Simulation summary

compound & space group & case & method & V/N [Å³ per atom] & observed \\
\hline
MgGePBi & R3m & +0.8% uniaxial strain along [1-100] & PET-OMat-S (machine-learned potential) & 27.0 & - \\
antifluorite Mg2Si & - & - & vdW-DF2 & 22.3 & volume = 21.34 Å³/atom (diffraction) \\
CoMnV2O7 & C2 & -3% [010] uniaxial strain & DFT-PBEsol & 11.6 & - \\
Ba2YbSbO6 & Fm-3m & - & DFT-PBE & 15.1 & volume = 14.65 Å³/atom (diffraction) \\
Al2TaNbSe8 & C2/m & - & DFT (LDA) & 21.0 & - \\
InGa2AlSb4 & Pmm2 & - & DFT-PBEsol & 30.1 & - \\
HfW2N3 & P2/m & at 2.5 GPa & DFT-PBE & 10.7 & - \\
In2GaAlSe6 & P-6m2 & - & RPBE+D3 & 25.2 & - \\
SbTaO4 & Pmn21 & - & DFT-PBEsol & 13.7 & SbTaO4 (Pnna): volume = 13.37 Å³/atom (diffraction) \\
Cu3Au-type PdAu3 & - & - & DFT-PBEsol & 16.3 & - \\
HfTiGe2O8 & Pm & +1.6% [010] uniaxial strain & DFT-PBEsol & 16.9 & - \\
Ni3Pd & Fm-3m & - & DFT-PBE & 12.2 & - \\
InAlAsSb & Pmm2 & - & MACE-MPA-0 (machine-learned potential) & 29.4 & - \\
ZnGeN2 & R3m & under 5 GPa pressure & PET-MAD-S 1.6 (machine-learned potential) & 11.2 & ZnGeN2 (Pna21) at ambient pressure: volume = 11.40 Å³/atom (diffraction) \\
Pd5CaSe & P4/mmm & - & DFT-PBEsol & 16.6 & - \\
GeSi3C3Sn & Cm & - & DFT-r2SCAN & 14.0 & - \\